According to r2SCANh, Ga4As3P (P-43m) has a calculated E$_g$ (direct) of 1.81 eV, a calculated band gap with SOC of 1.72 eV, a calculated density of 5.06 g/cc and a ΔE vs. competing phases of 7 meV per atom. Experimentally, Ga4As3P (alloy, F-43m) has a band gap of 1.72 eV (film, photoluminescence).
According to DFT-HSE06, GdLuO3 (Pnma) has a calculated E$_g$ (direct) of 6.08 eV and a calculated band gap with SOC of 5.73 eV.
According to DFT-HSE06, Ga(NO2)(NO3)4 (C2) has a calculated E$_g$ (direct) of 3.72 eV and a calculated band gap with SOC of 3.71 eV.
At the DFT-HSE06 level, GaCrTeO6 (P42nm) shows a calculated E$_g$ (direct) of 3.70 eV.
At the DFT-HSE06 level, SnGe$_2$O$_6$ (C2) shows a calculated E$_g$ (direct) of 4.62 eV.
According to DFT-HSE06, TbTeI (Pmmn) (remark: 4f levels left out) has a calculated E$_g$ (direct) of 1.98 eV and a calculated band gap with SOC of 1.67 eV.
According to DFT-HSE06, PrSbO4 (P21/c) (remark: 4f levels left out) has a calculated E$_g$ (direct) of 4.16 eV.
At the DFT-HSE06 level, Ba2Sb2O7 (P-1) shows a calculated E$_g$ (direct) of 3.50 eV.
At the DFT-HSE06 level, AlAsO4 (P3121) shows a calculated E$_g$ (direct) of 6.40 eV.
At the DFT-HSE06 level, Ca$_3$MoO$_6$ (R$\bar{3}$) shows a calculated E$_g$ (direct) of 4.11 eV, a calculated density of 3.76 g/cc and a ΔE vs. competing phases of -6 meV per atom.
At the DFT-HSE06 level, SnSb4Te7 (P-3m1) shows a calculated E$_g$ (direct) of 0.26 eV and a calculated band gap with SOC of 0.14 eV.
At the r2SCANh level, GaAlAsP (R3m) shows a calculated E$_g$ (direct) of 2.23 eV, a calculated band gap with SOC of 2.11 eV, a calculated density of 3.92 g/cc and a ΔE vs. competing phases of 33 meV per atom.